First-principles data

crystal & symmetry & system & functional & result & experimental value \\
\hline
SbN & P63mc & - & DFT (r2SCAN) & net spin moment 0.0 μ_B/atom & - \\
SrHf$_{15}$O$_{31}$ & P1, #1 & - & DFT (r2SCAN) & net spin moment 0.0 μ_B/atom & - \\
Be$_3$Sc$_2$Th$_3$O$_{12}$ & Ia-3d, #230 & temperature: 300 & Boltzmann equation in PET-MAD, on a structure that the potential relaxed and DFT didn't & wave-like tunneling fraction of κ$_L$ at 300 K from the Boltzmann transport equation with a machine learning potential 10.67 %; 4ph share of the total scattering rate of heat-carrying phonons at 300 K (phonon BTE with an ML potential) 2.8 %; cutoff MFP giving half of the total lattice thermal conductivity at 300 K by the BTE with a machine-learned force field 247.9 nm; BTE-calculated a-axis lattice thermal conductivity κ$_L$ at T = 300 K using a machine learning potential (MLP) 7.59 W/m-K; lattice thermal conductivity along the b axis at 300 K from the Boltzmann transport equation with a machine-learning potential 7.59 W/m-K; c-axis lattice thermal conductivity at 300 K from the Boltzmann transport equation with a machine-learned potential 7.59 W/m-K & - \\
Cu$_2$ZnSiTe$_3$S & Cm, #8 & - & Boltzmann equation in r2SCAN & relative coherence contribution to the lattice thermal conductivity at 300 K (BTE, r2SCAN) 1.17 %; lattice thermal conductivity anisotropy ratio κ$_{max}$/κ$_{min}$ at 300 K (BTE, r2SCAN) 1.17; lattice thermal conductivity along the least conductive direction at 300 K (BTE, r2SCAN) 5.55 W/m-K; mean relative spectral width of the phonon modes at 300 K from Boltzmann transport theory at the r²SCAN level 1.68 %; avg. lattice thermal conductivity (LTC) at 300 K with the r2SCAN meta-GGA 6.05 W/m-K & - \\
Ca$_3$B$_7$C$_{13}$ & Pmm2, #25 & - & DFT (PBEsol) & net spin moment 0.0 μ_B/atom & - \\
CsKZn$_2$As$_2$ & P-3m1, #164 & wavelength: 630, thickness: 600, diameter: 10, bias: 0.5, gap: HSE06, bands: semilocal & AMSET (on r2SCAN's bands) & electron drift mobility in the photodiode 320.4 cm²/(V s); photodiode hole mobility μ$_h$ 99.6 cm²/(V s) & - \\
YRhC(103) slab & P4$_2$/mmc, #131 & - & DFT (r2SCAN) & surface formation energy 1.8 J/m² & - \\
Ru$_2$SeS$_3$ & P2$_1$, #4 & - & hybrid DFT (HSE06) & calculated min. direct gap 1.79 eV & - \\
Sn4Si2TeSe2S5 & P1 & - & r2SCAN+rVV10 & net spin moment 0.0 μ_B/atom & - \\
CdSrO2 & R-3m & temperature: 600, bands: hse06, carriers: holes, doping: 21 & r2SCAN's bands fitted to HSE06's (with spin-orbit coupling) & band gap used in the calculation (HSE06 with spin-orbit coupling) 3.16 eV & - \\
Zr3BeAlC4 & R3m & - & r2SCAN+rVV10 & shear modulus of elasticity 178 GPa; elastic modulus 421 GPa & - \\
Na$_2$PdP$_2$(110) slab & Cmcm, #63 & - & r2SCAN+rVV10 & E$_{vac}$ − E$_{VBM}$ 2.5 eV & - \\
Sc$_3$AlO & Pm-3m, #221 & - & DFT (r2SCAN) & compression modulus 109 GPa & - \\
KLi$_3$Lu$_4$Si$_4$O$_{16}$ & P1, #1 & - & r2SCANh & static k value 12 & - \\
Zr5Mo & C2/m & (310) surface & DFT (r2SCAN) & workfunction 3.9 eV & - \\
TiV$_2$C$_3$ & Immm, #71 & - & DFT (r2SCAN) & ΔE$_f$ -0.7 eV atom⁻¹ & - \\
CuCrSnS3 & Pnma & - & hybrid DFT (HSE06) & calculated band gap E$_g$ 1.0 eV & - \\
HgAl$_2$S$_2$ & P-6m2, #187 & - & r2SCAN+rVV10 & shear modulus of elasticity 15 GPa; elastic modulus 38 GPa & - \\
VN & P6$_3$mc, #186 & - & hybrid DFT (HSE06) & calculated band gap E$_g$ 0.0 eV & VN (NaCl type, Fm-3m): band gap = 0 eV (a metal, no gap) \\
LaTaO$_4$ & C2/c, #15 & - & DFT (r2SCAN) & ΔE$_f$ -3.5 eV atom⁻¹ & - \\
KAg5Si3O9 & P212121 & - & DFT (r2SCAN) & net spin moment 0.0 μ_B/atom & - \\
BaSr$_2$Ti$_2$GeO$_9$ & P4/mmm, #123 & - & a learned potential, harmonic, on a structure that the potential relaxed and DFT didn't & minimum optical mode frequency at Γ from a machine-learning force field (MLFF, imaginary modes negative) -143 1/cm; ω$_{max}$(Γ) (MLIP, no LO-TO splitting) 807 1/cm; lowest phonon frequency at cell-doubling wavevectors from a machine-learning potential (negative if imaginary) -138 1/cm; frequency of the most unstable phonon mode with a machine-learned interatomic potential (negative, or 0 if all modes are stable) -143 1/cm; upper limit of the phonon spectrum predicted by an ML potential 838 1/cm & - \\
CaCrP$_2$O$_7$ & P-1, #2 & - & r2SCAN+U & volume 12 Å^3/atom & volume = 11.85 Å³/atom (diffraction) \\
C49 HfSi$_2$ & Cmcm, #63 & - & DFT (r2SCAN) & net spin moment 0.0 μ_B/atom & - \\